Crystal & Symmetry & System & Functional & Remark & Result & experiment \\
\hline
GaTi$_3$N$_4$ & Pm$\bar{3}$m & - & DFT (PBEsol) & - & bulk modulus B$_0$ 267 GPa & - \\
MnFe2Ni & R-3m & - & PBEsol+SOC & - & magnetization M 2.2 μB per atom & - \\
Ag$_2$LaGeSi & I4mm & - & HSE06 hybrid DFT & - & elastic modulus C$_{33}$ 150.6 GPa; elastic modulus C$_{44}$ 71.04 GPa; Voigt-Reuss-Hill Poisson ratio ν$_{VRH}$ 0.235; longitudinal wave speed c$_L$ in a polycrystal 4.733 km/s; polycrystalline transverse sound velocity 2.784 km/s; Debye temperature Θ$_D$ from the average sound velocity 336.5 K & - \\
AuLi$_4$Cl$_3$ & Pm$\bar{3}$m & - & DFT-LDA & - & calculated band-gap energy 3.4 eV & - \\
Pb$_2$MgSe$_3$ & P$\bar{3}$m1 & - & B3LYP & - & calculated lowest direct bandgap 1.531 eV & - \\
Al$_5$In$_2$As$_4$P$_3$ & R3m & - & r2SCAN meta-GGA & - & crystallographic density D$_x$ 3.853 g/cm3; average nearest-neighbor distance 2.447 Å; lattice parameter along the a axis 4.035 Å; c-axis length 69.42 Å; mean P-site bond distance (CN = 4) 2.469 Å & - \\
ordered Ti$_{0.5}$Zr$_{0.5}$VSi & I4mm & - & DFT (PBEsol) & - & bulk modulus B$_0$ 166 GPa & - \\
BiSn$_2$Ca & P4/mmm & - & HSE06 hybrid DFT & - & formation energy -0.3 eV/atom & - \\
AuBaO$_4$ & P$\bar{1}$ & - & r2SCAN meta-GGA & - & volume per atom 16 Å3/atom & - \\
Mo$_5$TiSb$_2$ & P$\bar{4}$m2 & fixed TiV$_5$Sb$_2$ cell & HSEsol & - & calculated band-gap energy 0.0 eV & - \\
Ga$_3$Co$_2$Mn & P4/mmm & biaxially strained by -1.2% in the (110) plane & r2SCAN meta-GGA & - & magnetization M 0.4 μB per atom & - \\
TiSTe & P-6m2 & at 6 GPa & rVV10 & without LO-TO splitting & highest phonon wavenumber at q = 0 (without LO–TO splitting) 364 1/cm & - \\
w-boron nitride & P6$_3$mc & ε_[1$\bar{1}$00] = -2.4%, uniaxial & DFT-LDA & - & calculated lowest direct bandgap 8.123 eV & BN (hexagonal (h-BN), P63/mmc): smallest direct gap 6.4 eV (film, 300 K, photocurrent spectroscopy) \\
RbCl$_2$ & C2/m & - & HSE06 hybrid DFT & - & volume per atom 38 Å3/atom & - \\
C15b Laves phase SnCu$_4$Mg & - & - & HSE06 hybrid DFT & without LO-TO splitting & highest phonon wavenumber at q = 0 (without LO–TO splitting) 296 1/cm & - \\
Zr6AgIn & Pm-3 & - & TM & - & formation energy -0.2 eV/atom & - \\